We ran DFT (LDA) on Ga5AlN2As4 (space group Cm) (+3% axial strain in the [001] direction) and found that its DOS near E_F (about ±0.4 eV) is 0.042 states/eV per atom.
When CO2-III (space group Cmce) (at 8 GPa) is calculated with HISS, the theoretical minimum direct band gap is 10.21 eV and the harmonic mean of the directional hole effective masses is 1.816 m₀.
We ran rSCAN on copper(II) selenide (CuSe) (space group R3m) and found that its atomic volume is 20.1 Å³ per atom. Experimentally, CuSe (P63/mmc) has a volume of 19.31 Å³/atom (diffraction).
We ran hybrid DFT (HSE06) on Hf2Ti2Cu3 (space group P3m1) and found that its DOS near E_F (about ±0.2 eV) is 0.957 states/eV per atom.